Calculated properties

formula	symmetry	system	experiment	functional	remark	result
GaAlTe3	Cmc2_1	gap: HSE06, wavelength: 589, thickness: 500	-	an independent-particle absorption spectrum (r²SCAN, shifted to HSE06's gap)	-	calculated offset of the absorption edge above Eg 1.05 eV; refractive index at 589 nm 3.30; refractive-index anisotropy at 589 nm 0.457
6H-GaP	-	bands: hse06, direction: fastest, kelvin: 300, field: 100, length: 50	-	ensemble Monte Carlo (on r²SCAN's valleys corrected by HSE06)	-	maximum electron drift velocity 1.14 10⁷ cm/s; E-field to attain 90% of max. electron velocity 63 kV/cm; electron drift velocity reduction from E_peak to 2E_peak 11 %; electron vd (100 kV/cm) 1.13 10⁷ cm/s; ensemble-averaged electron energy at a field strength of 100 kV/cm 0.145 eV; transient electron drift velocity averaged over the initial 50 nm at 100 kV/cm 1.23 10⁷ cm/s
ZnGe4Se5	R3m	-	-	an independent-particle absorption spectrum (r²SCAN, shifted to HSE06's gap)	-	calculated offset of the absorption edge above Eg 0.44 eV; refractive-index anisotropy at 589 nm 0.865; refractive index at 589 nm 5.09
V4Mn3Al	R3m	-	-	DFT-r2SCAN	-	maximum atomic magnetic moment μ_max 2.73 μB; saturation magnetization 0.39 T; unsigned degree of spin polarisation at EF 1 %
tetragonal PbWO4	-	-	-	DFT-r2SCAN	-	magnetic moment per atom 0.00 μ_B/atom
Ti3Ru3P2S	P-6	-	-	r²SCAN+rVV10	-	mass density 7.39 g/cm3; signed distance to the hull of all other phases (positive above) 94 meV per atom; cohesive energy per atom 6.03 eV atom⁻¹; DOS at EF 0.39 per eV per atom
Y3Pt3InSb2(100) surface	Imm2	-	-	DFT-r2SCAN	-	work function 3.66 eV
CsLa2Ag3Te5	Cmcm	temperature: 300	-	r²SCAN+rVV10	-	lattice thermal conductivity along the c axis at room temperature (BTE, r2SCAN) 0.68 W/mK
AgBiSnSe3	P3m1	-	-	r²SCAN+rVV10	-	shear modulus 18 GPa; Young's modulus (Y) 48 GPa
YGa2	P6/mmm	-	formation enthalpy -204 kJ/mol (give or take 0.024, by direct synthesis calorimetry)	DFT-r2SCAN	-	formation energy from the elements -0.77 eV atom⁻¹
CaB2C16(001) surface	C2/m	-	-	DFT-r2SCAN	-	surface energy per unit area 0.43 J m⁻²
In4Se2S	Pnnm	temperature: 300	-	derived from AMSET without the carriers' screening of phonons (r²SCAN's bands fitted to HSE06's, with spin-orbit coupling), and from the phonons' Boltzmann equation (r²SCAN+rVV10)	-	maximum n-type thermoelectric figure of merit at room temperature using the computed κL 0.16
K3Na3Ni4O8	P1	-	-	r²SCAN+U	-	signed distance to the hull of all other phases (positive above) 33 meV per atom
Cs2YAuBi2	Ibam	-	-	DFT-r2SCAN	-	shear modulus 6 GPa; Young's modulus (Y) 15 GPa
Na2In2Bi2Sb5As	Pmn2_1	-	-	r²SCAN's bands fitted to HSE06's (with spin-orbit coupling)	-	band gap used in the calculation (HSE06 with spin-orbit coupling) 0.48 eV
LiBaYCd3Sb4	P2_1/m	-	-	DFT-r2SCAN	-	mass density 5.90 g/cm3; signed distance to the hull of all other phases (positive above) 32 meV per atom; cohesive energy per atom 2.85 eV atom⁻¹
Ga5Al3As8	P-4	-	-	HSEsol	-	calculated smallest direct gap 1.89 eV; calculated energy gap including spin-orbit interaction 1.68 eV; mass density 4.77 g/cm3; signed distance to the hull of all other phases (positive above) 4 meV per atom
CaSm2Se4	I-42d	(112) surface	-	DFT-r2SCAN	-	surface energy per unit area 0.62 J m⁻²
CaAl4ON4	R3m	temperature: 300	-	Boltzmann equation in PET-MAD, on a structure that the potential relaxed and DFT didn't	-	mean lattice thermal conductivity κL at room temperature (BTE, machine learning potential) 58.82 W/mK; κL along the highest-κL direction (BTE, MLIP, 300 K) 73.38 W/mK; lowest principal lattice thermal conductivity (LTC) at room temperature from a phonon BTE calculation with a machine learning potential (MLP) 29.71 W/mK; max-to-min anisotropy ratio of the phonon thermal conductivity at room temperature from BTE calculations with a machine-learned force field 2.47; mean lattice contribution to the thermal conductivity at room temperature with all elements monoisotopic (Boltzmann equation, machine-learnt potential) 59.53 W/mK; average phonon linewidth as a percentage of frequency at room temperature from a BTE calculation with a machine learning potential (MLP) 0.40 %
TiNb2Ge	P42/mmc	-	-	DFT-r2SCAN	-	formation energy from the elements -0.35 eV atom⁻¹
CdGa2GeSb4	I-4	-	-	r²SCAN+rVV10	-	shear modulus 27 GPa; Young's modulus (Y) 69 GPa
KNaTa2O6	Fm-3m	-	-	DD-RSH-CAM with spin-orbit coupling	-	calculated smallest vertical gap relative to the band gap Eg, both from DD-RSH-CAM 0.00 eV
Cs2Rb3KTa2O8	P1	-	-	PBE0	-	ion-clamped dielectric constant 2.55; lowest optical phonon frequency ω_opt(Γ) 26 cm-1; maximum phonon frequency ω_max at Γ (with NAC) 857 cm-1
W2Se3S	P-6m2	-	-	r²SCAN+rVV10	-	formation energy from the elements -0.68 eV atom⁻¹
MoI3	Pmmn	-	-	r²SCAN+rVV10	-	compression modulus 13 GPa
Zn7CoTe8	P-4m2	-	-	Boltzmann equation in r²SCAN+rVV10	without scattering by spins	κL anisotropy (max/min) at room temperature from the r²SCAN phonon BTE 1.46; lattice thermal conductivity along the least conductive direction at room temperature (BTE, r2SCAN) 14.37 W/mK; average lattice thermal conductivity at room temperature from the Boltzmann transport equation with r2SCAN 18.79 W/mK; average lattice thermal conductivity at room temperature for a grain size of 50 nm (r2SCAN+rVV10) 4.3 W/mK
MoO(OH)	R3m	-	-	r²SCAN+U	-	mass density 5.10 g/cm3; signed distance to the hull of all other phases (positive above) 37 meV per atom
Ca2La2TeSe3	R-3m	-	-	r²SCAN+rVV10	-	absolute reflectance anisotropy between polarizations at 555 nm 0 points
Ge	-	-	thermal conductivity 58.6 W/(m K) (diamond cubic, 298 K)	Boltzmann equation in r²SCAN	-	relative coherence contribution to the lattice thermal conductivity at room temperature (BTE, r2SCAN) 0.51 %; κL anisotropy (max/min) at room temperature from the r²SCAN phonon BTE 1.00; lattice thermal conductivity along the least conductive direction at room temperature (BTE, r2SCAN) 62.39 W/mK; mean ratio of phonon line width to phonon frequency at room temperature (DFT-BTE, r2SCAN) 0.42 %; lattice thermal conductivity (κxx + κyy + κzz)/3 at room temperature in r2SCAN 62.39 W/mK
TbReCo	Cmcm	-	-	DFT-r2SCAN	4f levels left out	calculated energy gap 0.00 eV
stannite CuZn2GaSe4	I-42m	carriers: electrons	-	PBEsol, with HSE06's band energies	-	acoustic phonon contribution to electron resistivity (to the nearest 5%) 0.00 %; electron density-of-states effective mass (HSE06) 0.13 m_e
Cs2KSb	P63/mmc	temperature: 300	-	Boltzmann equation in r²SCAN+rVV10	-	average lattice thermal conductivity at room temperature from the Boltzmann transport equation with r2SCAN 0.57 W/mK; lattice thermal conductivity along the least conductive direction at room temperature (BTE, r2SCAN) 0.53 W/mK; κL anisotropy (max/min) at room temperature from the r²SCAN phonon BTE 1.24; mean ratio of phonon line width to phonon frequency at room temperature (DFT-BTE, r2SCAN) 4.96 %; relative coherence contribution to the lattice thermal conductivity at room temperature (BTE, r2SCAN) 14.11 %